When the Zr₄PtCu (110) surface in P4/mmm (thickness t = 9.3 Å) is calculated with DFT (PBEsol), the surface energy per unit area is 1.86 J/m2.
When Pb_Ga in Ta₂Fe₃Ga in P6₃/mmc (1 of 6 replaced) is calculated with MACE-MPA-0 (machine-learned potential), the substitution energy is 2.76 eV.
We ran HSE06+D3(BJ) on V_S⁰ (site 1 of 4) in TaNb₂WS₈ in Imm2 (pure-element reservoirs, 24-atom supercell) (remark: doubtful: it includes the strain energy of another functional's geometry) and found that its defect formation enthalpy ΔHf is 3.90 eV.
We ran rVV10 on a neutral Br interstitial in ZrBr2I2 in C2/c (30-atom cell) and found that its total magnetization of the cell is 1 Bohr magnetons and its largest local magnetic moment (spin contribution) is 0.309 Bohr magnetons.
We ran r2SCAN meta-GGA on Co in P6/mmm and found that its mean atomic volume is 10.8 A^3/atom. In experiments on Co (Fm-3m), the volume is 11.13 Å³/atom (diffraction).
When Ag_Cd in CdCrF₆ in R3̄ (1 of 4 replaced) is calculated with r2SCAN meta-GGA, the length of lattice vector a is 5.086 angstrom, the c is 14.14 angstrom, the doped-site bond distance d_avg, averaged over the 6 nearest neighbours is 2.295 angstrom and the volume change per atom is -0.834 %.
We ran DFT (PBEsol) on ZrFeRhGa in F-43m and found that its lowest zone-centre optic mode frequency (negative when imaginary) is 192.6 1/cm.
We ran DFT-LDA on Al_As (site 2 of 2) in Ca₈As₅S in I4̄ (1 of 10 replaced) and found that its density of states N(E) averaged over approximately EF ± 0.4 eV is 0.092 states/eV per atom.